1. Ni2MnIn (space group Fm-3m): r2SCAN energy of formation -0.21 eV per atom [measured: formation enthalpy -97.99 kJ/mol (298 K, direct reaction calorimetry)]